## NaBeAs (space group P4/nmm)
mBEEF results
mean atomic volume: 17.0 Å³/atom
measured: NaBeAs (P63/mmc): volume 18.85 Å³/atom (diffraction)

## BaHfIrAl (space group F-43m)
hybrid DFT (HSE06) results
remark: doubtful: two programs disagree under PBEsol
calculated electronic band gap: 0.51 eV

## InHfF5 (space group Imm2), using the InTiF5 cell parameters
DFT-PBEsol results
min. optical phonon freq. at Γ (imag. as negative): -82.75 cm-1
⟨ε∞⟩: 2.713
isotropically averaged refractive index n(λ → ∞): 1.647

## AlP (space group P4_2/mnm), -1.5% biaxial strain parallel to (100)
PET-OMat-S+D3(BJ) (machine-learned potential) results
strain energy per atom: 1.296 meV/atom
direction-averaged in-plane stress σip (positive for tension): -0.714 GPa

## Na3LiSr2O4 (space group Cm)
SevenNet-0 (machine-learned potential) results
Voigt–Reuss–Hill shear modulus: 36.31 GPa
Young's modulus (Voigt–Reuss–Hill average): 89.63 GPa
maximum phonon frequency at Γ (simulation cell): 440.4 cm-1
mixing enthalpy with respect to P-3m1 Na2SrO2 and P-3m1 Li2SrO2: 16.48 meV/atom
Voigt-Reuss-Hill Poisson ratio ν_VRH: 0.234
isotropic aggregate VP: 5.501 km/s

## In2Al4P5Bi (space group P3m1)
hybrid DFT (HSE06) results
calculated direct gap Eg,dir: 0.517 eV

## Ca3Ga2O6 (space group I4/mmm)
DD-r2SCANH results
calculated electronic band gap: 4.57 eV

## TiCo2Si (space group Fm-3m)
hybrid DFT (HSE06) results
min. optical phonon freq. at Γ (imag. as negative): 249.7 cm-1

## CaAgTeCl (space group R-3m)
HSE06+D3 results
mean atomic volume: 26.3 Å³/atom

## Mg4Sc4CoNi (space group Cmmm)
MACE-MPA-0 (machine-learned potential) results
bulk modulus B: 55 GPa

## Pd3Cu2Ge (space group Cmmm), uniaxial strain ∥ [010]: -2%
SOGGA results
mean atomic volume: 13.2 Å³/atom

## AlWO4 (space group Cmmm)
DFT-PBEsol results
min. optical phonon freq. at Γ (imag. as negative): 146.7 cm-1

## hexagonal LiO (space group P6_3/mmc)
WC results
mean atomic volume: 8.1 Å³/atom
measured: volume 8.47 Å³/atom (diffraction)

## PtSBr2 (space group P2_1/m)
hybrid DFT (HSE06) results
calculated electronic band gap: 2.09 eV

## Sc3Pt2Zn (space group P4/mmm)
DFT-PBEsol results
remark: without LO-TO splitting
top zone-centre optical mode: 284 cm-1

## In4O4I3Br (space group Cm)
DD-r2SCANH+SOC results
calculated direct gap Eg,dir: 2.383 eV

## InAl4As4Sb (space group I-4m2), using the GaAl4As4Sb cell parameters
DFT-PBEsol results
remark: doubtful
ε(0): 12.5

## stannite Ag2CoSnS4, +0.8% biaxial strain parallel to (100)
hybrid DFT (HSE06) results
mean atomic volume: 23.1 Å³/atom

## TiZr2S3Se3 (space group P3m1)
r2SCAN+rVV10 results
unit-cell parameter a: 3.656 angstrom
length of lattice vector c: 17.94 angstrom
density: 4.504 g/cm^3
average nearest-neighbor distance: 2.562 angstrom

## ZnInGaZrN4 (space group Pm)
DFT-PBEsol results
remark: without LO-TO splitting
top zone-centre optical mode: 696 cm-1

## arsenopyrite-type RuSbTe (space group P21/c)
DFT (r2SCAN) results
remark: without LO-TO splitting
top zone-centre optical mode: 255 cm-1

## L12 ZrRh3, +1.2% biaxial strain parallel to (111)
PET-MAD-S 1.6 (machine-learned potential) results
mean atomic volume: 15.4 Å³/atom
measured: unstrained ZrRh3 (Pm-3m): volume 15.06 Å³/atom (diffraction)

## RuNO2F6 (space group Cmmm), pressurized to 4.5 GPa
r2SCANh results
largest local spin magnetic moment μ_spin: 1.862 μB

## CsHI2 (space group I4/mcm)
hybrid DFT (HSE06) results
bulk modulus B: 7 GPa

## CsRbLi2S2 (space group P4mm)
hybrid DFT (HSE06) results
Debye characteristic temperature from elastic data: 231.2 K

## Li3Tl (space group Fm-3m), pressurized to 3 GPa
SCAN results
calculated electronic band gap: 0.00 eV

## TiMoN (space group P4/mmm)
PET-OMat-S (machine-learned potential) results
mean atomic volume: 12.1 Å³/atom

## Mg2Si (space group Fm-3m), under biaxial strain of +2% in the (111) plane, other dimensions fixed
SevenNet-0+D3(BJ) (machine-learned potential) results
remark: without LO-TO splitting
top zone-centre optical mode: 240 cm-1
measured: unstrained Mg2Si (Fm-3m): highest zone-centre phonon 266.9 cm⁻¹ (300 K, infrared-active TO mode)

## CsRbHOF (space group Cm)
DFT-PBEsol results
mean atomic volume: 22.6 Å³/atom

## AuCu (space group Pmmn)
AM05 results
remark: doubtful: it relaxed to a cell whose proportions differ from the given one's by over 8%
mean atomic volume: 14.3 Å³/atom
measured: AuCu (P4/mmm): volume 14.39 Å³/atom (diffraction)

## La2Mn2O3S2 (space group I4/mmm), on the lattice of La2Fe2O3S2
rev-vdW-DF2+SOC results
magnetic moment: 0.95 μB/atom

## InGaZnO4 (space group R3m), at 5 GPa
DFT-PBEsol results
remark: without LO-TO splitting
top zone-centre optical mode: 653 cm-1